{"formula": "PrInO₃ perovskite", "xc": "r2SCAN", "formation enthalpy [eV/atom]": -2.7}
{"formula": "Mn6AlGe", "sg": "C2/m", "xc": "r2SCAN", "maximum local moment m_max [μ_B]": 3.54, "μ_0M_s [T]": 0.00, "absolute spin polarisation at the Fermi level [%]": 0.00}
{"formula": "Sc₂HfN₃", "sg": "P-3m1", "xc": "the Boltzmann equation for a metal (on r2SCAN's electron-phonon coupling, with PBEsol's spin-orbit correction)", "electron MFP at 300 K (r²SCAN, incl. SOC correction if any) [nm]": 11.4, "r2SCAN electron-phonon resistivity at 300 K, SOC-corrected where applicable [uOhm cm]": 13.78, "300 K resistivity of 8-nm-wide square nanowires from r2SCAN, corrected for spin-orbit interaction where applicable [uOhm cm]": 29.2, "Drude relaxation time at 300 K (r2SCAN, with any spin-orbit correction) [fs]": 12.4, "ρ_max/ρ_min over directions (r2SCAN, SOC-corrected where applicable)": 1.38, "lowest principal value of ρe-ph at 300 K from r2SCAN with any correction for spin-orbit interaction [uOhm cm]": 12.52}
{"formula": "Zn2Ti3O8", "sg": "P63mc", "case": "gap: HSE06, wavelength: 450, thickness: 500", "xc": "an independent-particle absorption spectrum (r2SCAN, shifted to HSE06's gap)", "calculated absorption onset relative to the band gap [eV]": 0.08, "refractive index n (λ = 450 nm)": 2.33, "birefringence at a wavelength of 450 nm": 0.237}
{"formula": "NiAs-type BeTe", "sg": "P6₃/mmc", "xc": "Meep, on r2SCAN", "photomask dense-line image contrast [%]": 90.9, "best focus (BF) difference between two pitches on the photomask [nm]": 12.0}
{"formula": "Y₅Ge₂Te₂", "sg": "Cmce", "xc": "r2SCAN+rVV10", "volume [Å³ per atom]": 26}
{"formula": "Ag2CdSnSeS3", "sg": "Pc", "case": "(101) surface", "xc": "r2SCAN+rVV10", "E_surf [J/m²]": 0.5}
{"formula": "ZnSb2O6", "sg": "P42/mnm", "xc": "r2SCAN's bands fitted to HSE06's (with spin-orbit coupling)", "HSE06+SOC band gap of the bands used [eV]": 2.86}
{"formula": "Ni₂TaAl", "sg": "Fm-3m", "case": "(211) surface, spin polarization neglected", "xc": "r2SCAN", "E_surf [J/m²]": 2.5}
{"formula": "As₃Te₂S", "sg": "P-3m1", "xc": "rVV10", "net spin moment [Bohr magnetons per atom]": 0.0}
{"formula": "pyrochlore Hg₂Ni₂OF₆", "xc": "HSE06", "calculated band-gap energy [eV]": 2.0}
{"formula": "Na₂BaSnS₄", "sg": "I-42m", "xc": "HSE06", "calculated band-gap energy [eV]": 3.6, "experiment": "Na2BaSnS4 (I-42d): band gap 3.27 eV (powder)"}